- In6AlP6As (R3m), Ga substituting for In (site 1 of 6), 1 in 18: PET-MAD-S 1.6+D3(BJ) (machine-learned potential) substitution energy -0.20 eV
- Ga<sub>2</sub>CrS<sub>4</sub> (P-3m1, No. 164): PBEsol+DMFT maximum dynamically screened moment of a d shell in the paramagnetic state 3.877 μB, instantaneous d-shell moment (maximum over sites) 4.004 μB
- NiHfSiGe (Pm, No. 6): HSE06 calculated E<sub>gap</sub> 0.00 eV
- InNiCoHf(110) surface (F-43m, No. 216), 8.7 Å thick: HSE06 D(E) averaged from about 0.2 eV below to about 0.2 eV above E<sub>F</sub> 0.389 states/eV per atom, spin polarization near the Fermi level -10.78 %, highest spin magnetic moment among all atomic sites 1.681 μB
- NiCo<sub>4</sub>V (C2/m, No. 12): r2SCAN (remark: doubtful) D<sub>calc</sub> 8.698 g/cm^3, ⟨d<sub>NN</sub>⟩ 2.444 Å, lattice parameter a 7.819 Å, b-axis length 3.557 Å, lattice constant c 4.966 Å, ∠(a, c) of the conventional cell 107.3 deg
- La<sub>3</sub>NPBi(001) surface (P2<sub>1</sub>/m, No. 11), 9.3 Å thick: PET-OMat-S (machine-learned potential) E<sub>surf</sub> 0.55 J m⁻²
- ordered Mo<sub>0.75</sub>W<sub>0.25</sub>Rh<sub>2</sub> (Cm, No. 8): PBEsol average volume per atom 14.0 Å3/atom
- Mn<sub>2</sub>YPN(100) surface (Cmcm, No. 63), 7.1 Å thick: LDA D(E) averaged from about 0.2 eV below to about 0.2 eV above E<sub>F</sub> 0.775 states/eV per atom, spin polarization near the Fermi level 9.03 %, highest spin magnetic moment among all atomic sites 3.428 μB
- Ni<sub>3</sub>Pt<sub>4</sub>Co<sub>2</sub> (C2/m, No. 12): r2SCAN lattice parameter a 13.63 Å, b-axis length 2.677 Å, lattice constant c 7.159 Å, D<sub>calc</sub> 15.19 g/cm^3, ⟨d<sub>NN</sub>⟩ 2.522 Å, ∠(a, c) of the conventional cell 115.9 deg
- ScNi6Ge4 (P-6m2), Sn substituting for Ge (9-fold site), 1 in 12: HISS D(E) averaged from about 0.4 eV below to about 0.4 eV above E<sub>F</sub> 0.356 states/eV per atom
- r-boron nitride (R3m, No. 160), neutral hydrogen interstitial (H<sub>i</sub>), calculated in a cell of 50 atoms: HSE06 calculated widest gap in the density of states around E<sub>F</sub> 4.053 eV, calculated energy gap between occupied and unoccupied states 0.587 eV, total spin moment m<sub>s</sub> of the cell 1 μB, highest spin magnetic moment among all atomic sites 0.081 μB [expt.: undoped BN (3-layer polytype, R3m): optical gap 5.95 eV (8 K, micro-photoluminescence)]
- Ga<sub>2</sub>InAg (P4/mmm, No. 123), substitutional lithium impurity at the silver site (LiAg), on 1 of 8 sublattice sites: r2SCAN lattice parameter a 3.086 Å, lattice constant c 8.194 Å, average distance from the impurity site to the 12 nearest atoms 2.908 Å, relative change in volume per atom -0.440 %
- La2AgGa2 (P4/mbm), (100) surface, 10.6 Å film: r2SCAN E<sub>surf</sub> 1.00 J m⁻²
- HgTl<sub>2</sub>Br<sub>4</sub>(001) surface (C2/m, No. 12), 14.8 Å thick: PBEsol E<sub>surf</sub> 0.06 J m⁻²
- Ga<sub>5</sub>In<sub>2</sub>Sb<sub>7</sub> (I-4m2, No. 119), substitutional boron impurity at the gallium site (BGa) (site 2 of 3), on 1 of 10 sublattice sites: r2SCAN substitution energy 1.99 eV
- Co<sub>3</sub>FeSc<sub>2</sub>, (10-10)-cut slab, slab thickness of about 8 Å, indexed in the ordered cell, Sc atoms nearest the surface replaced with Nb: PBEsol ⟨d<sub>NN</sub>⟩ 2.443 Å, thickness between the outermost atoms 6.935 Å, distance from a substituted site to the nearest host atom in the film 2.595 Å
- AlPtTh (P-62m, No. 189): TASK D(E) averaged from about 0.2 eV below to about 0.2 eV above E<sub>F</sub> 0.351 states/eV per atom
- La3Y3ScSe8 (R-3m), neutral Se vacancy (5-fold site), 30-atom cell: HSEsol D(E) averaged from about 0.4 eV below to about 0.4 eV above E<sub>F</sub> 0.384 states/eV per atom
- KBrF4 (I4/mcm), Na substituting for K, 1 in 4: PBEsol substitution energy 0.56 eV
- Co5Rh2Ni (Cm): PBEsol net spin moment 1.27 μB per atom
- gadolinium niobate (GdNbO<sub>4</sub>) (C2/c, No. 15), substitutional platinum impurity at the niobium site (PtNb), on 1 of 4 sublattice sites: HSE06 calculated widest gap in the density of states around E<sub>F</sub> 1.886 eV, calculated energy gap between occupied and unoccupied states 1.468 eV, total spin moment m<sub>s</sub> of the cell 29 μB, highest spin magnetic moment among all atomic sites 6.942 μB [expt.: undoped GdNbO4 (monoclinic fergusonite, C2/c): band gap 4.93 eV (powder, UV-vis diffuse reflectance)]
- ordered In<sub>0.5</sub>Ga<sub>0.25</sub>Al<sub>0.25</sub>Te(100) surface (I-42m, No. 121), 16.6 Å thick: r2SCAN+SOC (remark: doubtful: it includes the strain energy of another functional's geometry) E<sub>surf</sub> 0.16 J m⁻²
- LaPt, (110) film, about 13 Å thick, with Gd for the outermost La: r2SCAN work function 3.52 eV
- CoCrTi<sub>2</sub>(110) surface (Fm-3m, No. 225), 6.3 Å thick: PBEsol work function 4.45 eV
- nickel metavanadate (NiV<sub>2</sub>O<sub>6</sub>) (C2/c, No. 15), (001) slab, 10.6 Å thick: PBEsol (remark: doubtful: two programs disagree under PBEsol) calculated E<sub>gap</sub> 0.48 eV
- Ca2MnI6 (R-3): r2SCAN+rVV10 net spin moment 0.56 μB per atom
- Ba2PbSc4O9 (R-3m): B1WC (remark: doubtful: it includes the strain energy of another functional's geometry) enthalpy of mixing ΔH<sub>mix</sub> from the R-3m end members Ba<sub>3</sub>Sc<sub>4</sub>O<sub>9</sub> and Pb<sub>3</sub>Sc<sub>4</sub>O<sub>9</sub> 27.84 meV per atom
- Co<sub>8</sub>Ti(110) surface (I4/mmm, No. 139), 10.5 Å thick: PET-OMat-S (machine-learned potential) E<sub>surf</sub> 2.63 J m⁻²
- fluorite-type platinum dialuminide, substitutional manganese impurity at the aluminum site (MnAl), on 1 of 16 sublattice sites: HSE06 (remark: doubtful: it includes the strain energy of another functional's geometry) substitution energy 0.92 eV
- Cr<sub>2</sub>W<sub>3</sub>(101) surface (P4/mmm, No. 123), 11.9 Å thick: HSEsol work function 4.41 eV
- RuGa2Al6 (P31m): r2SCAN-L D(E) averaged from about 0.4 eV below to about 0.4 eV above E<sub>F</sub> 0.276 states/eV per atom
- YPd8Cu4 (C2/m), neutral Cu vacancy, 26-atom cell, from the pure elements: PET-MAD-S 1.6 (machine-learned potential) formation enthalpy 1.29 eV